DFT results

[rev-vdW-DF2] monoclinic ordered GeS₀.₅Se₀.₅ (space group No. 11), +1.5% strain along the [010] axis, no transverse cell relaxation: average nearest-neighbor distance ⟨d_NN⟩ = 2.498 Å, minimum first-shell distance around Se = 2.593 Å, largest Se–ligand distance in the first coordination shell = 2.601 Å
[PET-OMAD-S (machine-learned potential)] monoclinic PdNi₃Sn₄ (space group No. 6), biaxially strained by +2% in the (100) plane: average volume per atom = 17.0 Å³ per atom
[PBE] orthorhombic ordered Zr₀.₅Ti₀.₅MoSi₂ (space group No. 25): ΔH_f = -0.34 eV/atom
[PBE0@PBE] In₆Se₅S, two-dimensional structure: computed lowest direct band-gap energy E_dir = 3.212 eV
[PBE] hexagonal HgTe (space group No. 181) (remark: doubtful): density of states within about 0.2 eV of the Fermi energy = 0.041 states/eV per atom
[PBEsol] cubic AlVRe₂ (space group No. 216), +3% strain along the [001] axis, no transverse cell relaxation: total DOS at the Fermi energy = 0.951 states/eV per atom, mean Fermi speed = 3.663 10⁵ m/s, E_strained − E_unstrained = 11.20 meV per atom, uniaxial tensile stress (negative in compression) = 8.804 GPa
[PBE] rhombohedral ordered Si₀.₅Ge₀.₂₅Sn₀.₂₅ (space group No. 160), +3% biaxial strain in (10-10), no Poisson relaxation: average nearest-neighbor distance ⟨d_NN⟩ = 2.520 Å, minimum first-shell distance around Ge = 2.478 Å, largest Ge–ligand distance in the first coordination shell = 2.639 Å
[MACE-MPA-0 (machine-learned potential)] Cd2STe (space group R3m): average volume per atom = 31.3 Å³ per atom
[PBEsol] SnCd2Se2Te (space group P3m1), at 1.5 GPa: average volume per atom = 24.5 Å³ per atom
[r²SCAN] ilmenite-type MnNiO₃, [1-100] axis strained uniaxially by +4.5% (remark: not the ground state): magnetic moment = 1.00 μB per atom [measured: unstrained MnNiO3 (ilmenite, R-3): saturation moment per atom 0.14 μB (approximate, per formula unit)]
[PBEsol] monoclinic NaCrSe₂ (space group No. 12) (remark: not the ground state): magnetic moment = 0.00 μB per atom [measured: NaCrSe2 (R-3m): saturation moment per atom 0.75 μB (single crystal, in a saturating field, 2 K, SQUID magnetometry)]
[PBE] monoclinic Ti₂CoCu (space group No. 6): density of states within about 0.2 eV of the Fermi energy = 0.935 states/eV per atom, mean Fermi speed = 2.323 10⁵ m/s
[r²SCAN] tetragonal Pb₂RuNbO₆ (space group No. 87): density of states within about 0.4 eV of the Fermi energy = 0.267 states/eV per atom, DOS spin polarization near E_F = -90.21 %, largest atomic spin magnetic moment = 0.827 Bohr magnetons
[PBE] monoclinic Ta₂W₂HfC₅ (space group No. 5), P = 8 GPa: density of states within about 0.2 eV of the Fermi energy = 0.623 states/eV per atom
[PET-MAD-S 1.6+D3(BJ) (machine-learned potential)] rhombohedral Sb₂SSeTe (space group No. 160), biaxially strained by -0.75% in the (0001) plane: E_strained − E_unstrained = 0.781 meV per atom, average in-plane stress (σ_xx + σ_yy)/2 (tensile > 0) = -0.583 GPa
[PBEsol] rhombohedral ordered Hf₀.₅Zr₀.₅C (space group No. 166), biaxially strained by -2% in the (0001) plane: average volume per atom = 12.1 Å³ per atom
[PBEsol] cubic Sc₃BSn (space group No. 221), +2% strain along the [111] axis, no transverse cell relaxation: average nearest-neighbor distance ⟨d_NN⟩ = 2.503 Å, minimum first-shell distance around B = 2.315 Å, largest B–ligand distance in the first coordination shell = 2.315 Å
[r²SCAN] orthorhombic ordered Si₀.₅Ge₀.₅ (space group No. 44), biaxially strained by -0.5% in the (010) plane: directionally averaged hole effective mass (harmonic mean) = 0.167 m0
[r²SCAN0] perovskite RbMnF3 (space group Pm-3m), +2% biaxial strain in the (001) plane: largest atomic spin magnetic moment = 4.649 Bohr magnetons
[PBEsol] hexagonal MoN (space group No. 194) (remark: doubtful: the average over energy may be far from the value at the Fermi level itself, and can even change the other way): density of states within about 0.2 eV of the Fermi energy = 0.376 states/eV per atom
[WC] NaLiAs2Se4 (space group Cm): computed E_gap = 0.53 eV
[PET-MAD-S 1.6 (machine-learned potential)] cubic Li₂Pb (space group No. 225): ΔH_f = -0.11 eV/atom
[PBEsol] monoclinic Ti₄MoN₅ (space group No. 12): density of states within about 0.2 eV of the Fermi energy = 0.376 states/eV per atom
[MACE-MPA-0+D3(BJ) (machine-learned potential)] MgHgZnTe3 (space group Cm): VRH shear modulus G = 14.69 GPa, Young's modulus E in the Hill approximation = 39.68 GPa, VRH Poisson's ratio = 0.350, longitudinal wave speed c_L in a polycrystal = 3.324 km s⁻¹, speed of sound (shear waves, polycrystal) = 1.596 km s⁻¹, Debye temperature from elastic wave velocities = 167.8 K
[LDA] Fe3Se4 (space group C2/m), spins alternating (010) planes: density of states within about 0.4 eV of the Fermi energy = 0.919 states/eV per atom, largest atomic spin magnetic moment = 0.001 Bohr magnetons [measured: Fe3Se4 (monoclinic Cr3S4 type, C2/m): ordered moment 2.89 μB (powder, for Fe, 4.2 K, neutron diffraction)]
[SevenNet-0 (machine-learned potential)] hexagonal AgCuAl₂ (space group No. 187), biaxially strained by +3% in the (10-10) plane: E_strained − E_unstrained = 7.660 meV per atom, average in-plane stress (σ_xx + σ_yy)/2 (tensile > 0) = 2.646 GPa
[HSE06] monoclinic TaNbO₅ (space group No. 6), biaxially strained by +1.6% in the (001) plane: computed E_gap = 2.86 eV
[HSE06] ScNbO4 (space group P21): computed E_gap = 4.17 eV [measured: ScNbO4 (P2/c): optical gap 4.8 eV (from a fit with excitons, not a Tauc plot, at room temperature, by diffuse reflectance, on a powder)]
[r²SCAN] beta-CoAl: average volume per atom = 11.2 Å³ per atom
[PBEsol] orthorhombic ordered Ba₀.₅Sr₀.₅ZrO₃ (space group No. 38), applied [010]–[001] shear of +1.5%: computed lowest direct band-gap energy E_dir = 3.526 eV
[HSE06@PBE] Al3GaH12 (space group R-3m): computed lowest direct band-gap energy E_dir = 4.304 eV
[MS2] hexagonal SnSi₅ (space group No. 187): computed E_gap = 0.18 eV